Calculated properties

crystal; space group; case; functional; remark; result; measured
CsI; Fm-3m; (110) surface, 8.1 Å film; DFT-LDA; -; ionization energy 5.16 eV; CsI (Pm-3m): ionisation energy = 6.45 eV (photoelectric threshold)
CuZnSe2; R3m, #160; P on the Se site (next to 3 Cu and 1 Zn), with 7.14% phosphorus; DFT (PBEsol); -; DOS near EF (about ±0.4 eV) 0.478 states/eV per atom; -
wurtzite aluminum phosphide; P63mc, #186; (10-10) surface, thickness t = 13.4 Å; HSE06@PBE; -; calculated band gap Eg 2.49 eV; bulk AlP (F-43m): band gap = 2.45 eV (300 K, indirect absorption edge)
LaBC; I4mm; (100) surface, 6.0 Å film; PET-OMAD-S (machine-learned potential); -; surface energy γ 1.13 J m-2; -
In2GaAl2P5; Cm, #8; -; PET-OMAD-S (machine-learned potential); -; enthalpy of formation -0.38 eV atom⁻¹; -
TiC (titanium carbide); P63/mmc, #194; N on the C site, substituted fraction x = 1/16; DFT (PBE); -; "cell length a 3.606 Å; c-axis length 4.282 Å; mean dopant–neighbour distance over the 5 closest atoms 2.096 Å; per-atom volume change ΔV/V0 -0.580 %"; -
GaAlNP; P3m1, #156; neutral P interstitial, +0.8% biaxial (0001) strain, 32-atom supercell, elemental reference states; MACE-MPA-0 (machine-learned potential); -; formation enthalpy 2.08 eV; -
VSi2 (vanadium disilicide); -; (001) film, thickness: approx. 10 Å; SCAN; -; DOS near EF (about ±0.2 eV) 0.736 states/eV per atom; -
TiSnSe4; C2/m; sheet, 1 layer; DFT-LDA; -; workfunction 5.93 eV; -
Li4GeO4 (lithium orthogermanate); Cmcm, #63; Al on the Ge site, substituted fraction x = 1/4; revTPSS; -; "total spin magnetic moment of the cell 1 μB; max. atomic spin moment ms 0.206 μB"; -
ZrSSe; R3m, #160; -; PBE+D3(BJ); -; mean atomic volume 22.8 Å^3/atom; -
Bi5SbTe6; P3m1, #156; -; HSE06 hybrid DFT; -; calculated electronic gap between occupied and empty levels 0.069 eV; -
BaSrHfZrO6; I-4; -; DFT (PBEsol); -; calculated band gap Eg 3.63 eV; -
In4Al2Ga2S3Se5; Pm, #6; -; HSE06@PBE; -; calculated band gap Eg 1.61 eV; -
Mg2AgZn; Fm-3m, #225; neutral Zn antisite on the Mg site, 32 atoms per supercell, pure elements as reference; DFT (PBE); -; formation enthalpy 0.40 eV; -
HfSnSe4; P-3m1; Cl substituting for Se (next to 3 Hf), 1 in 16; WC; doubtful: it includes the strain energy of another functional's geometry; ΔE_sub -0.70 eV; -
K2NiAs2; C2/c, #15; -; DFT (PBE); -; "cell length a 6.626 Å; lattice parameter b 14.13 Å; c-axis length 5.786 Å"; -
InGaP2; P3m1, #156; -; DFT (PBEsol); -; calculated minimum direct energy gap 0.606 eV; Ga0.5In0.5P (alloy, F-43m): band gap = 1.9 eV (298 K, direct, random alloy (disordered Ga/In))
Zr2SnGeO8; I-42m, #121; -; DFT (PBEsol); -; enthalpy of formation -2.62 eV atom⁻¹; -
theta-Al2Cu; I4/mcm, #140; (101) surface, thickness t = 7.6 Å; DFT (PBE); -; DOS near EF (about ±0.2 eV) 0.371 states/eV per atom; -
Ru4GeSi3; R3, #146; -; r2SCAN meta-GGA; -; "cell length a 6.680 Å; c-axis length 8.286 Å"; -
InGa2Sb3; I-4m2, #119; -; DFT (PBEsol); -; "elastic constant C44 31.98 GPa; Poisson's ratio (Voigt–Reuss–Hill average) 0.275; HV (empirical estimate) 3.830 GPa; polycrystalline longitudinal sound velocity 3.818 km/s; transverse wave speed cT in a polycrystalline solid 2.127 km/s; elastic-constant Debye temperature TD 225.5 K"; -
tetragonal γ-lithium aluminate; -; -; DFT (PBE); -; "cell length a 5.219 Å; c-axis length 6.298 Å; ρ 2.552 g/cm3; average distance from each atom to its closest neighbor 1.819 Å; shortest interatomic distance d_min 1.771 Å"; a = 5.169, c = 6.268 Å, density = 2.615 g/cm³ (γ)
CoNiSi2; Pmm2, #25; (110) surface, thickness t = 8.6 Å; r2SCAN+rVV10; -; net magnetic moment μ 0.12 μ_B/atom; -